PBE+D3(BJ) gives Bi₂SeTe₂ in P2/m a ΔHf of -0.26 eV per atom. In the lab, Bi2SeTe2 (R-3m) shows a formation enthalpy of -0.232 eV/atom. PBE gives a (110)-oriented surface of zircon-type HfO₄Si (4.6 Å film) an IP of 7.83 eV. GFN1-xTB (tight binding) gives CSi₂₂Sn in P1 (remark: doubtful) a CBM effective mass of 0.41 m_e. PBE gives S_{As} in AlAsGaN in R3m (1 in 7) an electronic DOS in a window of about ±0.4 eV centered on the Fermi energy of 0.096 states/eV per atom. LDA gives Zn_{Ga} in ordered In₁.₅Ga₀.₅O₃ in R3 (1 in 4) a total spin magnetic moment of the cell of 1 μB and a highest spin magnetic moment among all atomic sites of 0.129 μB. LDA gives the (010) surface of TaMo4 in Fmmm (4.5 Å film) an average nearest-neighbor distance ⟨dNN⟩ of 2.540 angstrom, a film thickness t from the outermost nuclear positions of 2.366 angstrom and a min. internuclear distance of 2.467 angstrom. r²SCAN predicts that a (001)-oriented surface of γ-F₂Sn in P4₁2₁2 (8.2 Å film) (remark: doubtful: it includes the strain energy of another functional's geometry) has a surface formation energy of 0.05 J m-2. MACE-MPA-0 (machine-learned potential) predicts that corundum-type O₃Ti₂ in R3̄c has a cell volume per atom of 10.6 Å3/atom. As measured, it has a volume of 10.53 Å³/atom (diffraction). LDA predicts that a (010)-oriented surface of Pb₃S₂Se in Immm (9.0 Å film) has a CBM depth below vacuum of 3.93 eV. PBEsol gives a (100)-oriented surface of O₂V(R) (9.1 Å film) an average nearest-neighbor distance ⟨dNN⟩ of 1.830 angstrom, a film thickness t from the outermost nuclear positions of 8.770 angstrom and a min. internuclear distance of 1.748 angstrom. WC predicts that Bi_{Se} (site 3 of 5) in a sheet of SSe₅Sn₃ (1 in 15) (remark: doubtful) has a vacuum work function of 5.05 eV. PBE gives a (100)-oriented surface of ordered W₀.₅Mo₀.₅Si₂ in Cmmm (9.1 Å film) an electronic DOS in a window of about ±0.2 eV centered on the Fermi energy of 0.451 states/eV per atom. MACE-MPA-0 (machine-learned potential) gives AlLuO₃ in R3c a cell volume per atom of 10.2 Å3/atom. LDA gives the (100) surface of PbSiGe2 in Pmn21 (4.2 Å film) (remark: doubtful: it includes the strain energy of another functional's geometry) a surface formation energy of 0.55 J m-2. PBE+D3(BJ) predicts that a 2D form of GaS in R3̄m (1 layer) has a cleavage energy of 0.30 J m-2. PBE predicts that a neutral Ta-on-Sn antisite in Ta6SnPb in Pm-3 (32-atom cell) (remark: doubtful: the average over energy may be far from the value at the Fermi level itself, and can even change the other way) has an electronic DOS in a window of about ±0.4 eV centered on the Fermi energy of 0.855 states/eV per atom. LDA predicts that the (110) surface of KFe2S3 in Cmcm (20.0 Å film) (remark: doubtful) has a vacuum work function of 3.80 eV. PBE predicts that In_{Mg} in Mg₂O₈Pt₃ in R3̄m (1 in 4) (remark: doubtful: it includes the strain energy of another functional's geometry) has an energy of substitution of 3.02 eV. PBEsol predicts that CaCo₂P₂ in I4/mmm has an electronic DOS in a window of about ±0.4 eV centered on the Fermi energy of 0.634 states/eV per atom, a spin polarization ratio near the Fermi energy of 14.08 % and a highest spin magnetic moment among all atomic sites of 0.510 μB. Experimentally, it has an ordered moment of 0.35 μB (single crystal, for Co, 4.2 K, zero-field 59Co NMR). PET-OMat-S (machine-learned potential) predicts that Ag₂Al₃Ni in P4/mmm has a cell volume per atom of 15.1 Å3/atom. PBE gives Mo₃S₄Se₄Ta in P3m1 (remark: doubtful: the average over energy may be far from the value at the Fermi level itself, and can even change the other way) an electronic DOS in a window of about ±0.4 eV centered on the Fermi energy of 0.206 states/eV per atom. PBEsol predicts that L10 FeNi has a ΔHf of -0.05 eV per atom. LDA gives Zn_{In} (site 1 of 4) in In₄SSe₂Te in P3m1 (1 in 16) (remark: doubtful: it includes the strain energy of another functional's geometry) an energy of substitution of 0.53 eV. PBE gives Ga3PSb2 in P3m1 a lattice constant a of 4.218 angstrom and a unit-cell parameter c of 20.91 angstrom.